CdHg3ZnTe5 [R3m] by DFT-PBEsol → B0 43 GPa
Cs2Rb2Br3I [Cmmm] by r²SCAN+D3(BJ)-ATM (remark: doubtful) → harmonic average of the effective mass of holes over crystal directions 2.112 m_0
VIr2Rh [P4/mmm], -1% biaxial strain in the (110) plane by PET-OMAD-S (machine-learned potential) → V/N 13 Å³ per atom
MgBiO3 [R-3], -1% biaxial strain in the (10-10) plane by DFT-PBEsol (remark: without LO-TO splitting) → highest optical phonon frequency at Γ 567 1/cm
Lu2AsO2 [I4/mmm] by DFT-PBEsol → formation energy per atom -2.7 eV per atom
Ag2Ga2STe3 [C2], at 1.5 GPa by WC → calculated band-gap energy 0.7 eV
Mg2Zn3Se3Te2 [Cm] by DFT-r2SCAN → average electron effective mass 0.16 m_0
ZrNb2W3 [P4/mmm] by DFT-PBEsol → elastic stiffness c33 308.8 GPa, elastic stiffness c44 55.54 GPa, Poisson's ratio from the Hill-averaged bulk and shear moduli 0.368, longitudinal wave velocity of the polycrystalline aggregate 4.710 km s⁻¹, transverse elastic wave velocity in the polycrystal 2.150 km s⁻¹, ΘD (elastic) 280.3 K
Sc6O [P-31m], at 0.5 GPa by SCAN+rVV10 → V/N 21 Å³ per atom
CdMg3TeSSe2 [Amm2] by DFT-r2SCAN (remark: without LO-TO splitting) → highest optical phonon frequency at Γ 318 1/cm
W (tungsten), +2.25% uniaxial strain along [110], other dimensions held by DFT-r2SCAN → resistivity ρ at 300 K 6 μΩ cm; vs measured: unstrained W (bcc, Im-3m): resistivity = 5.65 μΩ cm (300 K)
BaLaF5 [C2/c] by evGW@r²SCAN → calculated min. direct gap 12.18 eV
NaAg2InCl6 [R3] by MACE-MPA-0 (machine-learned potential) → modulus of rigidity (Hill average) 6.05 GPa, VRH Young's modulus 16.85 GPa, elastic stiffness c11 38.57 GPa, elastic stiffness c12 24.94 GPa, elastic stiffness c13 18.90 GPa, elastic stiffness c33 32.62 GPa
WMoAl2 [Pm], on the lattice of WMoNi2 by DFT-PBEsol → resistivity ρ at 300 K 12 μΩ cm
LaMo2Ge2C [P4/mmm] by DFT-r2SCAN → lowest optical phonon frequency at Γ (imaginary shown as negative) 119.5 1/cm
Na2Be2PAs [P-6m2] by DFT-r2SCAN → V/N 18 Å³ per atom
Hg3ZnS3Te [R3m] by PET-MAD-S 1.6 (machine-learned potential) → B0 51 GPa
zinc-blende beryllium sulfide by rSCAN → calculated min. direct gap 6.221 eV
InGaZnO4 [R3m], +4.5% shear strain between [0001] and [11-20] by GW (G₀W₀@r²SCAN) → calculated band-gap energy 3.1 eV; vs measured: unstrained InGaZnO4 (R-3m): band gap = 3.27 eV (powder, optical gap)
YCo4Ga [F-43m], -2% uniaxial strain along [001] by AM05 → D(E) averaged from about 0.2 eV below to about 0.2 eV above EF 1.461 states/eV per atom, spin polarization ratio near the Fermi energy -62.36 %, highest spin magnetic moment among all atomic sites 1.233 Bohr magnetons; vs measured: unstrained YCo4Ga (alloy, P6/mmm): ordered moment = 0.9 μB (for Co, 293 K, neutron powder diffraction)
Ba2AsI [R-3m] by DFT-HSE06 (remark: doubtful: it includes the strain energy of another functional's geometry) → formation energy per atom -1.7 eV per atom
AlSb [F-43m], +2.4% biaxial strain in the (110) plane by DFT-HSE06 → calculated min. direct gap 1.695 eV; vs measured: unstrained AlSb (F-43m): smallest direct gap = 2.22 eV (300 K, optical)
Ru2Ni3Ag [P4/mmm] by MACE-MPA-0 (machine-learned potential) → lowest optical phonon frequency at Γ (imaginary shown as negative) 80.61 1/cm
CsLi2Sb [Pmmn] by rMS-RPBEl (remark: doubtful: the cell isn't fully relaxed) → V/N 34 Å³ per atom